DFT results

1. Ni7PtCoFe3 (Pmmm), (001) in-plane biaxial strain of -0.5%: PBEsol magnetic moment 1.3 μB per atom
2. Ni3CrV4 (P4/mmm): PBEsol N(E) within ~0.2 eV of E_F 1.468 states/eV per atom
3. LiNbO3-type zinc metagermanate (R3c), (11-20) in-plane biaxial strain of -0.8%: PET-OMat-S (machine-learned potential) strain energy 1.251 meV per atom, mean in-plane normal stress in the tension-positive convention -2.615 GPa
4. Cu5Ni2 (C2/c): SevenNet-l3i5 (machine-learned potential) lowest zone-center optical phonon frequency (negative if imaginary) 105.3 1/cm
5. C28H12F4N4O2S2 (P-1), at 4 GPa: LMBJ harmonic mean of the directional hole effective masses 0.986 m_e
6. C18H12N4 (P-1), at 2 GPa: MVS average electron effective mass 0.91 m_e
7. Ag4Nb (R-3m): PET-OMat-S (machine-learned potential) elastic modulus C44 26.29 GPa, ν_H 0.403, longitudinal acoustic velocity (polycrystalline average) 3.598 km/s, polycrystalline transverse sound velocity 1.450 km/s, Debye temperature derived from elastic moduli 186.9 K
8. A15 SnTa3, (110) in-plane biaxial strain of -2%: r2SCAN D_calc 14.99 g cm⁻³, avg. NN distance r_NN 2.696 Å, shortest center-to-vertex distance in the Sn coordination polyhedron 2.924 Å, longest Sn bond length in the first coordination shell 2.967 Å, out-of-plane strain normal to (110) 2.599 %
9. C10H9BrClNO2 (P2_1), at 4 GPa: r2SCANh computed band gap 4.6 eV
10. ordered Ba0.25Sr0.75O2 (Pmm2), sheared by +2.25% between the [001] and [100] axes: PET-MAD-S 1.6 (machine-learned potential) (remark: doubtful: it relaxed to a cell whose proportions differ from the given one's by over 8%) strain energy 1.171 meV per atom, shear stress component 0.914 GPa
11. Mo4Al3 (Fmmm): vdW-DF2 (remark: doubtful: it includes the strain energy of another functional's geometry) ΔH_f -0.1 eV atom⁻¹
12. Ru2TaZr (P4/mmm), -1.2% [100] uniaxial strain: SCAN+rVV10 computed band gap 0.0 eV
13. silicon (C2/m): PET-OMat-S (machine-learned potential) cell volume per atom 21 Å^3/atom; vs experiment: Si (Fd-3m): volume 20.02 Å³/atom (298 K, diffraction)
14. FeSi-type ruthenium monosilicide, (111) in-plane biaxial strain of +1.5%: PBEsol+DMFT computed band gap 0.0 eV; vs experiment: unstrained RuSi (P213): band gap 0.26 eV (electrical transport)
15. NiW3MoSi7 (Pmm2): vdW-DF2 computed band gap 0.0 eV
16. HgCs (P-1): optB88-vdW N(E) within ~0.2 eV of E_F 0.745 states/eV per atom
17. SnIrHf (P-62m): r2SCAN cell volume per atom 19 Å^3/atom
18. Lu2AsTe (P-6m2): r2SCAN computed band gap 0.0 eV
19. AlGa2YN4 (I-4): SevenNet-l3i5 (machine-learned potential) ΔH_f -0.9 eV atom⁻¹
20. In5FeY3 (P-62m): PBEsol (remark: not the ground state) a-axis length 7.429 Å, c-axis length 4.324 Å, D_calc 7.205 g cm⁻³, avg. NN distance r_NN 2.862 Å
21. Bi2Cu4AgNi5 (Cm): HSE06 cell volume per atom 14 Å^3/atom
22. CdHfO3 (R32), R3 order with 12% unlike pairs: MACE-MPA-0 (machine-learned potential) ΔH_f -2.5 eV atom⁻¹
23. Mo2WS6 (P-6m2): LDA (remark: doubtful: it includes the strain energy of another functional's geometry) ΔH_f -1.1 eV atom⁻¹
24. B2 RuV: PBEsol+DMFT largest screened d-shell local moment in the paramagnetic phase 0.440 μ_B, largest instantaneous d-shell moment m_inst 1.887 μ_B, quasiparticle mass enhancement factor m*/m_b 1.383
25. NiPt6Ru (P4/mmm), keeping the RuIr6Ni lattice: AM05 N(E) within ~0.2 eV of E_F 1.535 states/eV per atom, degree of spin polarisation around E_F -5.89 %
26. Nb2Ta6Sc (P-3m1): PET-OMat-S (machine-learned potential) lowest zone-center optical phonon frequency (negative if imaginary) 59.78 1/cm
27. Wadsley–Roth WNb12O33, (100) in-plane biaxial strain of +1%: RS-DDH computed band gap 3.7 eV
28. AlRu6Ni (P4/mmm), keeping the NiCu6Al lattice: HSE06 computed band gap 0.0 eV
29. calcium bromide (R-3m): HSE06 computed band gap 5.8 eV
30. ZrCoZn5 (P4/mmm), -1.6% biaxial strain in the (001) plane: MACE-MPA-0 (machine-learned potential) cell volume per atom 16 Å^3/atom
31. CuAlC4N4 (P-43m): HSE06 computed direct gap E_g,dir 4.540 eV
32. Ti4TaS7Se3 (P3m1): r2SCAN+D3(BJ) D_calc 4.649 g cm⁻³, avg. NN distance r_NN 2.450 Å, a-axis length 3.431 Å, c-axis length 29.22 Å, mean distance d_avg of the 6 nearest atoms from the Ti site 2.449 Å